Computed values

ordered In<sub>0.5</sub>Al<sub>0.5</sub>As<sub>0.75</sub>Sb<sub>0.25</sub> (#160), +1% axial strain in the [1-100] direction by PET-OMat-S (machine-learned potential) -> volume 28.1 Å³/atom
Fe<sub>2</sub>P (#140) by SOGGA -> volume 10.6 Å³/atom; vs experiment: Fe2P (P-62m): volume 10.77 Å³/atom (diffraction)
C15 Laves phase TaV<sub>2</sub>, (111) biaxial strain, ε = +1.6% by r²SCAN+D3(BJ)-ATM -> density of states within about 0.2 eV of the Fermi level 1.410 states/eV per atom, energy relative to the unstrained cell 3.089 meV/atom, mean in-plane stress, positive in tension 2.919 GPa
HfSiO4 (I41/amd), +2% biaxial strain in the (110) plane by HSE06 hybrid DFT -> calculated smallest direct gap 7.484 eV, energy relative to the unstrained cell 9.265 meV/atom, mean in-plane stress, positive in tension 6.792 GPa